Computed values

According to DFT-PBEsol, Al2GaCu2 [P3m1, No. 156] has a cell volume per atom of 14.5 A^3/atom.

At the non-SCC DFTB (tight binding) level, 27R-SiC shows a cell volume per atom of 10.5 A^3/atom. In experiments on it, the volume is 10.34 Å³/atom (27-layer polytype, diffraction).

According to DFT-PBEsol, monoclinic LiBO2 (under 2 GPa pressure) has a cell volume per atom of 8.7 A^3/atom. Measurements on LiBO2 (P21/c) at ambient pressure find a volume of 9.26 Å³/atom (diffraction).

At the DFT (LDA) level, MoTiTe4 [P-6m2, No. 187] (biaxially strained by +1.2% in the (0001) plane) shows a cell volume per atom of 24.8 A^3/atom.

According to DFT-PBE, CdMnTe2 [Cm] (-0.75% biaxial strain in the (001) plane) has a cell volume per atom of 33.6 A^3/atom.

At the MACE-MPA-0 (machine-learned potential) level, Pt3PdSi4 [Amm2, No. 38] shows a cell volume per atom of 14.4 A^3/atom.

According to DFT-PBE, NbTaLi2O6 [R-3, No. 148] (biaxially strained by -4.5% in the (11-20) plane) has a cell volume per atom of 10.2 A^3/atom.

At the DFT-PBEsol level, CdZnSe2 [P-4m2] shows a cell volume per atom of 25.1 A^3/atom.

At the rev-vdW-DF2 level, ZrWS3Se [P3m1, No. 156] (under 6 GPa pressure) shows a cell volume per atom of 18.7 A^3/atom.

At the PET-MAD-S 1.6 (machine-learned potential) level, NbO2 [I41/amd, No. 141] (uniaxial strain ∥ [110]: -1%) shows a cell volume per atom of 11.9 A^3/atom. Experimentally, unstrained NbO2 (I41/a) has a volume of 11.69 Å³/atom (diffraction).

At the DFT (r2SCAN) level, Mo [Fm-3m] shows a cell volume per atom of 15.9 A^3/atom. In the lab, Mo (Im-3m) shows a volume of 15.59 Å³/atom (diffraction).

According to DFT (r2SCAN), Ga4N3Sb [P3m1, No. 156] (under 2 GPa pressure) has a cell volume per atom of 15.0 A^3/atom.

According to DFT-PBEsol, VYO4 [I41/amd, No. 141] (uniaxial strain ∥ [110]: +3%) has a cell volume per atom of 13.2 A^3/atom. As measured, unstrained VYO4 (I41/amd) has a volume of 13.28 Å³/atom (diffraction).

At the PET-MAD-S 1.6 (machine-learned potential) level, Cd2Hf [P63/mmc, No. 194] (biaxially strained by +2% in the (0001) plane) shows a cell volume per atom of 21.2 A^3/atom.

According to Tersoff (force field), GeSi2 [P-3m1, No. 164] (biaxially strained by +2% in the (0001) plane) has a cell volume per atom of 21.5 A^3/atom.

At the PET-OMat-S (machine-learned potential) level, PtRu11 [Pmm2, No. 25] shows a cell volume per atom of 13.9 A^3/atom.